[TPSS] BeTiSi (P63/mmc) (remark: doubtful: it includes the strain energy of another functional's geometry): formation energy per atom = -0.57 eV per atom
[LDA] Ca6As2PI3 (C2/m) (remark: doubtful: it includes the strain energy of another functional's geometry): formation energy per atom = -1.61 eV per atom
[PET-OMAD-S (machine-learned potential)] BaSrMg4Sb4 (C2/m): formation energy per atom = -0.77 eV per atom
[BLYP+D3(BJ)] Ca2PI (R-3m): formation energy per atom = -1.91 eV per atom
[PBEsol] GaB2P3 (P3m1): formation energy per atom = -0.20 eV per atom
[PBE] Ag3Rh (Pm-3m): formation energy per atom = 0.23 eV per atom
[PBE] HfMoSi4 (P4/mmm): formation energy per atom = -0.41 eV per atom
[r2SCAN+D4] AgBiS2 (silver bismuth sulfide) (R-3m) (remark: doubtful: it includes the strain energy of another functional's geometry): formation energy per atom = -0.37 eV per atom [measured: AgBiS2 (phase not stated): formation enthalpy = -0.3073 eV/atom (298 K, EMF)]
[LAK] AgBiTe2 (silver bismuth telluride) (R-3m) (remark: doubtful: it includes the strain energy of another functional's geometry): formation energy per atom = -0.04 eV per atom
[PBE+D3] B2NP (Cm): formation energy per atom = -0.40 eV per atom
[PBEsol] W3Ag (Pm-3m): formation energy per atom = 0.50 eV per atom
[r2SCAN] TaN (tantalum nitride) (P63/mmc): formation energy per atom = -1.06 eV per atom [measured: TaN (hexagonal): formation enthalpy = -252.5 kJ/mol]
[PET-OMAD-S (machine-learned potential)] HfPd2In (Fm-3m): formation energy per atom = -0.72 eV per atom
[PBE] In2GaP3 (I-4m2): formation energy per atom = -0.29 eV per atom
[SevenNet-l3i5 (machine-learned potential)] TaNb2CN2 (P-6m2): formation energy per atom = -0.76 eV per atom
[PET-OMAD-S (machine-learned potential)] CsCl-type TiOs: formation energy per atom = -0.68 eV per atom
[PET-OMat-S (machine-learned potential)] antifluorite magnesium silicide: formation energy per atom = -0.15 eV per atom [measured: formation enthalpy = -67 kJ/mol]
[PBEsol] LaLu3S4 (Pm-3m): formation energy per atom = -1.94 eV per atom
[LDA] Y2ScAlN4 (R-3m): formation energy per atom = -1.88 eV per atom
[PET-OMat-S (machine-learned potential)] Cd2HgSeTe2 (I-4m2): formation energy per atom = -0.40 eV per atom
[PBEsol+SOC] TiMo (Pm-3m): formation energy per atom = -0.05 eV per atom
[PET-OMAD-S (machine-learned potential)] Hg4Te3Se (P-43m): formation energy per atom = -0.14 eV per atom
[PBEsol] Ag2Ga3 (P-3m1): formation energy per atom = 0.04 eV per atom
[WC] Li2CP2 (I4/mmm): formation energy per atom = 0.08 eV per atom
[PBEsol] TiTaGe2 (Pmmm): formation energy per atom = -0.26 eV per atom
[PBE] ZnHgSeTe (R3m): formation energy per atom = -0.32 eV per atom
[LAK] MoCu (P4/nmm) (remark: doubtful: it includes the strain energy of another functional's geometry): formation energy per atom = 0.29 eV per atom
[r2SCAN] NbAlC (P4/nmm): formation energy per atom = -0.31 eV per atom
[PBEsol] YSc2AlN4 (Cmmm): formation energy per atom = -1.73 eV per atom
[PBE] Ru2GeSi (P4/mmm): formation energy per atom = -0.36 eV per atom
[PBEsol] MgCd2Te3 (I-4m2): formation energy per atom = -0.52 eV per atom
[r2SCAN] Rb2PdF6 (Fm-3m): formation energy per atom = -2.35 eV per atom